{"formula": "cubic B4SbAs3", "sg": "P-43m, #215", "xc": "PET-MAD-S 1.6 (machine-learned potential)", "volume [Å³ per atom]": 14.8}
{"formula": "Sr2ZnO2Cl2", "sg": "C2/m", "xc": "MACE-MPA-0 (machine-learned potential)", "volume [Å³ per atom]": 21.1}
{"formula": "MgAg2Zn", "sg": "P4/mmm", "xc": "DFT-PBEsol", "volume [Å³ per atom]": 16.3, "expt.": "MgAg2Zn (Fm-3m): volume 16.78 Å³/atom (diffraction)"}
{"formula": "Na2LiRhH6", "sg": "P-3m1", "case": "+1.6% biaxial strain in the (0001) plane", "xc": "AM05", "volume [Å³ per atom]": 12.2}
{"formula": "cubic Be4IrAl", "sg": "F-43m, #216", "xc": "DFT-r2SCAN", "volume [Å³ per atom]": 9.4}
{"formula": "AuAg2Sn", "sg": "P4/mmm", "xc": "HSE12+SOC", "volume [Å³ per atom]": 19.0}
{"formula": "tetragonal LiAg2SbS4", "sg": "I-4, #82", "case": "uniaxial [110] strain of +0.5%", "xc": "DFT-PBEsol", "volume [Å³ per atom]": 22.6}
{"formula": "orthorhombic ordered AlP0.75Sb0.25", "sg": "Amm2, #38", "case": "uniaxial [100] strain of -3.6%", "xc": "DFT-PBEsol", "volume [Å³ per atom]": 22.1}
{"formula": "cubic Sc3GaO", "sg": "Pm-3m, #221", "xc": "r2SCAN+D3(BJ)-ATM", "volume [Å³ per atom]": 16.1}
{"formula": "Hg2SnSiSb4", "sg": "I-4", "xc": "DFT-PBEsol", "volume [Å³ per atom]": 32.0}
{"formula": "BaSr3Zn2", "sg": "P4mm", "xc": "optB88-vdW", "volume [Å³ per atom]": 37.9}
{"formula": "monoclinic BaAs2Bi", "sg": "C2/m, #12", "xc": "DFT-PBEsol", "volume [Å³ per atom]": 30.0}
{"formula": "tetragonal KRbRuO2Cl4", "sg": "I-4m2, #119", "xc": "vdW-DF-cx", "volume [Å³ per atom]": 24.3}
{"formula": "Rb2PbCd2Se4", "sg": "C2/m", "xc": "DFT-r2SCAN", "volume [Å³ per atom]": 31.6}
{"formula": "trigonal ordered Ba0.5Ca0.5", "sg": "P-3m1, #164", "xc": "DFT-HSE06", "volume [Å³ per atom]": 54.8}
{"formula": "CaWSe2O2", "sg": "I41", "xc": "PET-OMAD-S (machine-learned potential)", "volume [Å³ per atom]": 19.4}